Calculated properties

Task: estimate the PBE+D3(BJ) result for Janus SnSSe.
Answer: bulk modulus K 35 GPa

Task: estimate the DFT (LDA) result for BiIn$_3$Se$_2$Te$_4$ in #8 (remark: doubtful).
Answer: DOS within ~0.2 eV of E$_F$ 0.231 states/eV per atom

Task: estimate the DFT-r2SCAN result for ZrTi$_4$Nb$_3$N$_8$ in #160 (at 20 GPa).
Answer: theoretical E$_{gap}$ 0.00 eV

Q: What does PBE+D3(BJ) give for orthorhombic HgO (remark: doubtful)?
A: The avg. NN distance r$_{NN}$ is 2.066 angstrom and the minimum nearest-neighbour distance for Hg is 2.066 angstrom.

Q: What does DFT-PBEsol give for ordered Ge$_{0.375}$Si$_{0.625}$ in #35 (+1.6% strain along the [010] axis, no transverse cell relaxation) (remark: without LO-TO splitting)?
A: The highest Γ-point phonon frequency is 477 cm^-1.

Task: estimate the rev-vdW-DF2 result for Mn2PBr in P3m1 (on the lattice of Mn2PI).
Answer: mean magnitude of the group velocity on the Fermi surface 1.672 10⁵ m/s and maximum site-projected spin moment 3.592 Bohr magnetons

Q: What does SevenNet-0+D3(BJ) (machine-learned potential) give for Li2HgGeO4 in C2221?
A: The softest optical mode frequency at q = 0 (negative if unstable) is 22.26 cm^-1.

Task: estimate the MACE-MPA-0+D3(BJ) (machine-learned potential) result for Ga$_6$PAs$_5$ in #8 (ε$_{biax}$ = -2.25% in the (001) plane, all other strains zero).
Answer: E$_{strained}$ − E$_{unstrained}$ 14.00 meV/atom and average in-plane stress (σ$_{xx}$ + σ$_{yy}$)/2 (tensile > 0) -4.661 GPa

Task: estimate the GLLB-SC result for defect chalcopyrite ZnGa$_2$Te$_4$.
Answer: theoretical minimum vertical band gap 1.836 eV
In experiments on it, the band gap is 1.35 eV (defect chalcopyrite, 298 K).

Q: What does DFT-PBE give for Nb$_3$WO$_8$ in #12 (uniaxial strain ∥ [010]: -0.75%)?
A: The E$_{strained}$ − E$_{unstrained}$ is 0.399 meV/atom and the uniaxial stress σ (positive in tension) is -2.192 GPa.

Task: estimate the DFT-PBEsol result for Sc2SiGeO7 in Cm (on the lattice of In2SiGeO7).
Answer: avg. NN distance r$_{NN}$ 1.771 angstrom and ⟨d⟩ from the Sc site to its 6 NNs 2.154 angstrom

Task: estimate the DFT-r2SCAN result for Ba$_2$LaNbO$_6$ in #12 (-2.4% biaxial strain parallel to (001)).
Answer: hole eff. mass (directional harmonic avg.) 2.472 m_0, E$_{strained}$ − E$_{unstrained}$ 10.47 meV/atom and average in-plane stress (σ$_{xx}$ + σ$_{yy}$)/2 (tensile > 0) -4.407 GPa

Q: What does DFT-PBEsol give for In2PSb in R3m (on the lattice of In2PAs)?
A: The DOS within ~0.2 eV of E$_F$ is 0.038 states/eV per atom.

Q: What does DFT-PBEsol give for pyrochlore Ca$_2$Ta$_2$O$_7$?
A: The formation energy from the elements is -3.12 eV/atom.

Q: What does DFT-PBEsol give for a sheet of Ga2TeSe (+2% uniaxial strain in its plane, at right angles to a shortest lattice vector) (remark: without LO-TO splitting)?
A: The highest Γ-point phonon frequency is 294 cm^-1.

Task: estimate the PET-OMat-S (machine-learned potential) result for SrRuO3 in I4/mcm.
Answer: average volume per atom 12.4 Å³ per atom
In experiments on SrRuO3 (Pnma), the volume is 12.08 Å³/atom (diffraction).

Task: estimate the DFT-PBE result for Ba$_2$MgCl$_4$I$_2$ in #139 (remark: doubtful).
Answer: electron band mass 0.44 m_0

Task: estimate the PBE+U result for K2Mn3GaO8 in C2/m.
Answer: cell parameter a 10.86 angstrom, unit-cell edge length b 6.068 angstrom, lattice parameter c 6.173 angstrom and lattice parameter β (conventional cell) 116.3 deg

Task: estimate the GLLB-SC result for CdZn2Te3 in C2221.
Answer: hole eff. mass (directional harmonic avg.) 0.205 m_0

Q: What does DFT-PBE give for Ti$_6$BiSb in #187?
A: The formation energy from the elements is -0.22 eV/atom.

Q: What does PET-OMat-S (machine-learned potential) give for TaNbO$_5$ in #11 (+1.12% [100]/[010] shear strain)?
A: The E$_{strained}$ − E$_{unstrained}$ is 0.304 meV/atom and the τ is 0.593 GPa.

Task: estimate the DFT-PBE result for a two-dimensional crystal of WS$_2$ (remark: without LO-TO splitting).
Answer: highest Γ-point phonon frequency 426 cm^-1

Q: What does PBEsol+D3 give for ordered In$_{0.75}$Ga$_{0.25}$Te in #156?
A: The polycrystalline shear modulus in the Voigt-Reuss-Hill approximation is 13.44 GPa, the modulus of elasticity (Hill average) is 33.86 GPa, the single-crystal elastic constant C11 is 56.26 GPa, the single-crystal elastic constant C12 is 19.79 GPa, the single-crystal elastic constant C13 is 11.82 GPa and the single-crystal elastic constant C33 is 27.79 GPa.

Q: What does PET-OMat-S+D3(BJ) (machine-learned potential) give for In2GaAsSb2 in P3m1 (at 6 GPa) (remark: without LO-TO splitting)?
A: The highest Γ-point phonon frequency is 239 cm^-1.

Task: estimate the PET-OMAD-S (machine-learned potential) result for Ni$_6$BSi$_2$ in #189 (ε$_{biax}$ = +1.6% in the (10$\bar{1}$0) plane, all other strains zero).
Answer: E$_{strained}$ − E$_{unstrained}$ 7.160 meV/atom and average in-plane stress (σ$_{xx}$ + σ$_{yy}$)/2 (tensile > 0) 6.919 GPa

Task: estimate the DFT-PBE result for t-HfO$_2$ (+1.5% biaxial strain parallel to (001)).
Answer: relative permittivity ε$_r$ (electronic contribution, averaged over directions) 5.046
As measured, unstrained HfO2 (phase not stated) has an electronic permittivity of 4 (refractive index squared).

Q: What does r2SCAN+D3(BJ)-ATM give for Bi$_4$O$_3$S$_3$ in #5?
A: The average volume per atom is 21.7 Å³ per atom.

Task: estimate the GFN1-xTB (tight binding) result for MoSSe in #187 (uniaxial strain ∥ [0001]: +0.5%) (remark: doubtful: it relaxed to a cell whose proportions differ from the given one's by over 8%).
Answer: average volume per atom 19.1 Å³ per atom

Task: estimate the MACE-MPA-0 (machine-learned potential) result for Ba$_3$Zr$_2$SnO$_9$ in #123 (remark: without LO-TO splitting).
Answer: highest Γ-point phonon frequency 702 cm^-1

Task: estimate the DFT-r2SCAN result for a sheet of NbSSe (+1.5% uniaxial strain in its plane, at right angles to a shortest lattice vector).
Answer: DOS within ~0.2 eV of E$_F$ 0.933 states/eV per atom, E$_{strained}$ − E$_{unstrained}$ 2.118 meV/atom and uniaxial membrane stress (negative in compression) 1.311 N/m

Task: estimate the DFT-PBE result for MnS in P63/mmc (remark: not the ground state).
Answer: average volume per atom 16.3 Å³ per atom
Measurements on MnS (F-43m) find a volume of 21.95 Å³/atom (diffraction).

Q: What does RPBE give for Pt in #225?
A: The bulk modulus K is 232 GPa.
As measured, it has a bulk modulus of 278 GPa (compressibility).